First-principles data

HSE run on HfZr₂SiC₄ in P3m1, trigonal finished: calculated direct gap Eg,dir = 1.717 eV
GGA-PBEsol run on Ba₂Sr₇(101̄0) surface in P3̄m1, trigonal, d_slab = 11.6 Å finished: E_vac − EF = 2.47 eV
r²SCAN run on TaCu₃Zn₂ in P4/mmm, tetragonal, Hf substituting for Ta (HfTa), substituted fraction x = 1/4 finished: lattice constant a = 2.845 Å, unit-cell parameter c = 9.902 Å, mean distance between the dopant and its 12 nearest neighbours = 2.801 Å, volumetric strain based on volume per atom = 1.082 %
GFN1-xTB (tight binding) run on AlIn₂GaN₄ in I4̄, tetragonal finished: elastic Debye temperature θD = 363.3 K
optB88-vdW run on FeB-type HfSi in Pnma, neutral Si interstitial, 32-atom cell finished: near-Fermi-level density of states (DOS, window half-width ≈ 0.4 eV) = 0.329 states/eV per atom
r2SCAN+D3(BJ) run on 3R-WS₂ in R3m, rhombohedral, sheet, 2-layer stack (remark: doubtful) finished: valence band maximum below the vacuum level = 5.48 eV; vs measured: WS2 (R3m): ionisation energy = 5.74 eV (film, 1 layer)
mBEEF run on HfTiSe4 in Imma, neutral F interstitial, 24-atom cell, from the pure elements (remark: doubtful: it includes the strain energy of another functional's geometry) finished: energy of formation = -0.15 eV
GGA-PBEsol run on MnFe₂Co₈Ni in Cmm2, orthorhombic (remark: doubtful) finished: longitudinal sound velocity vl (polycrystalline) = 6.239 km/s, vt (polycrystal) = 3.473 km/s, elastic Debye temperature θD = 526.3 K
r²SCAN run on LaSbO₄ in C2/c, monoclinic, P substituting for O (PO) (4-fold site), substituted fraction x = 1/16 finished: calculated E_LUMO − E_HOMO = 0.866 eV
HSEsol run on Ca₂Pd₃NiAs₄ in P4̄m2, tetragonal finished: near-Fermi-level density of states (DOS, window half-width ≈ 0.4 eV) = 0.384 states/eV per atom
GGA-PBEsol run on HfTi2O in Cmmm, (100) surface, 4.6 Å film finished: calculated band gap = 0.00 eV
HSE06+D3 run on In2S2Se in R-3m, sheet, 2 layers (remark: doubtful: the cells may differ in a second way, such as a distortion that only some of them made, so their differences needn't come from the stated change) finished: electron affinity χ = 5.15 eV